Computed values

Sc₂Nb₂AlGa₃Sb₄ (Cm) | DFT-PBE | density of states within about 0.4 eV of the Fermi level 0.431 states/eV per atom
LiH₂N (C2), Zn_Li center (4-fold site), 1 in 8 | MACE-MPA-0 (machine-learned potential) | substitution energy 1.24 eV
ordered Ge₀.₃₇₅Si₀.₆₂₅ (P3m1), Sb_Si center (site 1 of 5), under -3% of biaxial strain in the (0001) plane, 1 in 20 | DFT-PBE | substitution energy 1.24 eV
WS₂ (P6₃/mmc), 2D form, 2 layers | r2SCAN+rVV10 | cleavage energy 0.39 J/m2
LaCoAl₄ (Pmma) | DFT-PBEsol | lattice constant a 7.623 Å | lattice constant b 4.025 Å | lattice constant c 6.924 Å | density 4.780 g/cm³ | mean distance to the nearest neighbour 2.534 Å | shortest distance between two atoms 2.292 Å [measured: a = 7.701, b = 4.082, c = 7.023 Å (diffraction, on the paper's own axes), density = 4.61 g/cm³ (orthorhombic)]
YNbO4 (P21) | DFT-PBE | hole mass (harmonic mean over directions) 1.742 m_e
TaSi(0001) surface (P6₃/mmc), 14.8 Å film | DFT (LDA) (remark: doubtful) | density of states within about 0.2 eV of the Fermi level 0.642 states/eV per atom
Al(111) surface (Fm-3m), 14.0 Å film | DFT-r2SCAN | work function 4.05 eV [measured: work function = 4.25 eV (single crystal, (111) face, clean surface)]